Q: What does r2SCAN+rVV10 give for BaMnCO3F2 (space group P6_3/m)?
A: The volume is 12.6 Å^3/atom.
Experimentally, it has a volume of 12.95 Å³/atom (diffraction).

Task: estimate the r2SCAN meta-GGA result for Cu3Y3O8 (space group Cm).
Answer: volume 13.4 Å^3/atom

Q: What does r2SCAN meta-GGA give for SrBiO3 (space group P21/c)?
A: The volume is 15.5 Å^3/atom.
Experimentally, it has a volume of 15.38 Å³/atom (diffraction).

Task: estimate the r2SCAN+rVV10 result for CsHSO4 (space group P-1).
Answer: volume 16.7 Å^3/atom
As measured, CsHSO4 (P21/c) has a volume of 16.34 Å³/atom (diffraction).

Q: What does r2SCAN meta-GGA give for MnNi8S8 (space group Fm-3m)?
A: The volume is 15.1 Å^3/atom.

Q: What does r2SCAN meta-GGA give for Pt2CoSe4 (space group C2/m)?
A: The volume is 19.1 Å^3/atom.

Task: estimate the r2SCAN meta-GGA result for Rh2ZrIn (space group Fm-3m).
Answer: volume 16.9 Å^3/atom

Q: What does r2SCAN meta-GGA give for Mn2TeSe (space group R3m)?
A: The volume is 27.9 Å^3/atom.

Q: What does r2SCAN meta-GGA give for KSrSb (space group P4/nmm)?
A: The volume is 44.2 Å^3/atom.

Q: What does r2SCAN meta-GGA give for Pb3Zn5Li8 (space group P-43m)?
A: The volume is 16.9 Å^3/atom.

Task: estimate the r2SCAN+rVV10 result for IrLaSe2S (space group Pnma).
Answer: volume 21.1 Å^3/atom

Q: What does r2SCAN+U give for FeCuPb2Sr2O6 (space group Pnc2)?
A: The volume is 15.5 Å^3/atom.
In experiments on it, the volume is 15.34 Å³/atom (diffraction).

Task: estimate the r2SCAN meta-GGA result for ScNaCs2H6 (space group Fm-3m).
Answer: volume 18.3 Å^3/atom

Q: What does DFT (PBE) give for Ruddlesden-Popper SnBa2O4?
A: The volume is 16.9 Å^3/atom.
Experiment gives SnBa2O4 (I4/mmm) a volume of 16.17 Å³/atom (diffraction).

Task: estimate the r2SCAN meta-GGA result for Pt2IrNi4Nb3 (space group C2/m).
Answer: volume 13.9 Å^3/atom

Q: What does r2SCAN meta-GGA give for Pt2AgCs3Te4 (space group Immm)?
A: The volume is 34.9 Å^3/atom.

Q: What does r2SCAN meta-GGA give for IrBiBa2O6 (space group R-3)?
A: The volume is 15.3 Å^3/atom.

Q: What does r2SCAN meta-GGA give for MnNi4O8 (space group C2/m)?
A: The volume is 9.9 Å^3/atom.

Q: What does r2SCAN+U+rVV10 give for Na3Ag2V3F22 (space group P-1)?
A: The volume is 13.8 Å^3/atom.

Q: What does r2SCAN meta-GGA give for CeNi5Sb3 (space group Cmcm)?
A: The volume is 17.4 Å^3/atom.

Q: What does r2SCAN meta-GGA give for Sr2PtGeO6 (space group I4/m)?
A: The volume is 11.8 Å^3/atom.

Task: estimate the r2SCAN+rVV10 result for BeNa2CsCl5 (space group I4/mcm).
Answer: volume 24.1 Å^3/atom

Task: estimate the DFT (PBE) result for BiTe (space group P-3m1).
Answer: volume 36.3 Å^3/atom
When it is measured, the volume is 33.89 Å³/atom (diffraction).

Task: estimate the r2SCAN meta-GGA result for CrLaO3 (space group R-3c).
Answer: volume 11.7 Å^3/atom
In the lab, CrLaO3 (R-3c) shows a volume of 11.79 Å³/atom (diffraction).

Task: estimate the r2SCAN+rVV10 result for CuICl (space group P2_1/c).
Answer: volume 27.0 Å^3/atom

Task: estimate the r2SCAN+U result for NbYO4 (space group Ima2).
Answer: volume 12.3 Å^3/atom
In the lab, NbYO4 (C2/c) shows a volume of 12.36 Å³/atom (diffraction).

Task: estimate the r2SCAN meta-GGA result for Ir5CoSc2B2 (space group P4/mbm).
Answer: volume 13.2 Å^3/atom

Q: What does r2SCAN meta-GGA give for Cs2TiW3O12 (space group R-3m)?
A: The volume is 15.1 Å^3/atom.

Q: What does DFT (PBE) give for TaTiB4 (space group P6/mmm)?
A: The volume is 8.9 Å^3/atom.

Task: estimate the r2SCAN+rVV10 result for FeTl2NaCl6 (space group Fm-3m).
Answer: volume 25.1 Å^3/atom

Q: What does r2SCAN meta-GGA give for MoCr3S6 (space group R-3)?
A: The volume is 17.6 Å^3/atom.

Task: estimate the r2SCAN meta-GGA result for TcCoBi2O6 (space group R3).
Answer: volume 12.7 Å^3/atom